ordered Mg0.5Zn0.5O [P3m1]
functional: hybrid DFT (HSE06)
computed widest gap near the Fermi level: 3.394 eV
computed gap between filled and empty levels: 3.394 eV
lab value: Mg0.5Zn0.5O (alloy): band gap = 4.5 eV (film)

SiO2 [C2], O_i^0, supercell of 24 atoms
functional: HSE06@PBE
computed widest gap near the Fermi level: 7.101 eV
computed gap between filled and empty levels: 7.101 eV
lab value: undoped SiO2 (phase not stated): band gap = 8.8 eV (approximate value)

Pb2FeNbO6 [Pmm2], N_O (next to 2 Nb), N doping level: 8.33%
functional: HSE03
remark: not the ground state; doubtful: the moment doesn't fit the electron count, so bands are partly filled on this k-mesh
computed widest gap near the Fermi level: 0.676 eV
computed gap between filled and empty levels: 0.000 eV
net spin moment of the cell: 9.25 μB
largest spin moment on one atom: 4.053 μB
lab value: undoped PbFe0.5Nb0.5O3 (perovskite, Cm): band gap = 2.67 eV (ceramic)

InAlPAs [P3m1], Zn substituting for Al (site 1 of 3), 1 in 9
functional: DFT (PBEsol)
computed widest gap near the Fermi level: 0.818 eV
computed gap between filled and empty levels: 0.000 eV

ordered Mg0.25Cd0.75Te [P3m1], Cd_Mg^0, supercell of 32 atoms
functional: DFT (PBE)
computed widest gap near the Fermi level: 0.888 eV
computed gap between filled and empty levels: 0.888 eV

beta-Si3N4 [P63/m], C_N (site 1 of 2), C doping level: 12.5%
functional: DFT (PBEsol)
computed widest gap near the Fermi level: 2.286 eV
computed gap between filled and empty levels: 0.000 eV
lab value: undoped Si3N4 (amorphous): band gap = 5.0 eV (approximate value)

ordered SnGe0.5Si1.5N4 [Pm], Ge_Sn^0 (site 1 of 2), supercell of 28 atoms
functional: DFT (PBE)
computed widest gap near the Fermi level: 2.179 eV
computed gap between filled and empty levels: 2.179 eV

ordered In0.5Al0.5Se0.5Te0.5 [P3m1]
functional: DFT (LDA)
computed widest gap near the Fermi level: 0.252 eV
computed gap between filled and empty levels: 0.252 eV

ordered Sc0.4In0.4Al0.2N [Imm2], Sc_In^0 (site 2 of 2), supercell of 30 atoms
functional: DFT (PBE)
computed widest gap near the Fermi level: 1.465 eV
computed gap between filled and empty levels: 1.465 eV

GeSb2Te4, Ga_Ge in a sheet, substitution level 1/4
functional: hybrid DFT (HSE06)
computed widest gap near the Fermi level: 0.571 eV
computed gap between filled and empty levels: 0.000 eV

ordered Si0.5Ge0.5O2 [Cmmm], V_Ge^0, -2.25% biaxial strain in the (001) plane ({001} in the parent tetragonal cell), 24-atom supercell
functional: DFT (PBEsol)
remark: doubtful: the moment doesn't fit the electron count, so bands are partly filled on this k-mesh
computed widest gap near the Fermi level: 3.435 eV
computed gap between filled and empty levels: 0.000 eV

SiGe [Cm], neutral Cu interstitial, 30-atom cell
functional: DFT (PBE)
computed widest gap near the Fermi level: 0.272 eV
computed gap between filled and empty levels: 0.000 eV
lab value: Si0.5Ge0.5 (alloy, amorphous): optical gap = 1.43 eV (film, hydrogenated a-Si,Ge:H, about 50 at.% Ge, magnetron sputtered, Tauc plot)